Ba8Mg4AsO11 (C2) was studied in r2SCAN+D4 (remark: doubtful), where its largest on-site spin moment equals 0.174 μB.
Experiment gives Zr2Al3 (Fdd2) a density of 4.7 g/cm³ (X-ray density). Zr2Al3 (P4/m) was studied in r2SCAN meta-GGA, where its lattice parameter a equals 6.657 Å, its c equals 4.190 Å, its ρ_calc equals 4.712 g/cc, its mean nearest-neighbor separation equals 2.852 Å and its minimum distance between any two atoms equals 2.811 Å.
Experimentally, WS2 (P63/mmc) has a smallest direct gap of 1.97 eV (spectroscopic ellipsometry). tungstenite (tungsten(IV) sulfide) (P6_3/mmc) was studied in r2SCAN+rVV10, where its theoretical minimum vertical band gap equals 1.896 eV.
The (010) facet of ordered Ga0.6Al0.4P (Imm2) (slab thickness = 9.6 Å) was studied in PBEsol+D3(BJ), where its conduction band minimum below the vacuum level equals 4.70 eV.
Within HISS, the (110) surface of Fe3RhCo2 (P4/mmm) (6.0 Å film) is found to have a total magnetic moment per atom of 2.39 μB/atom.
The (11-20) facet of KGeVCl6 (P312) (slab thickness = 9.8 Å) was studied in HSE06 hybrid DFT, where its ionization energy equals 7.15 eV.
Within r2SCAN+D3(BJ), a sheet of BiIn2SbTe6 (Pm) (2 layers) (remark: doubtful) is found to have an ionization energy of 4.77 eV.
The (11-20) facet of YCuSi (P-6m2) (slab thickness = 16.3 Å) was studied in TM (remark: doubtful: it includes the strain energy of another functional's geometry), where its surface formation energy equals 1.87 J/m^2.
Within DFT (PBEsol), a rhodium dopant on a silicon site in SiN2 (Pa-3) (1 of 16 replaced) is found to have a net spin magnetization integrated over the cell of 1 μB and a largest on-site spin moment of 0.377 μB.
A platinum dopant on a silver site (next to 8 Ca) in Ca6IrAg5 (C2/m) (1 of 15 replaced) was studied in r2SCAN+SOC (remark: doubtful: it includes the strain energy of another functional's geometry), where its substitution energy E_sub equals -1.27 eV.
Within r2SCAN meta-GGA, a neutral cobalt-site vacancy in MnCoPd6 (P4/mmm) (32-site supercell) is found to have an average outward relaxation of the first-neighbor shell around the defect of -0.006 Å and a max. displacement of host atoms of 0.021 Å.
Na2Cu3Ge4O12 (P-1) was studied in r2SCAN meta-GGA (remark: not the ground state), where its largest on-site spin moment equals 0.689 μB.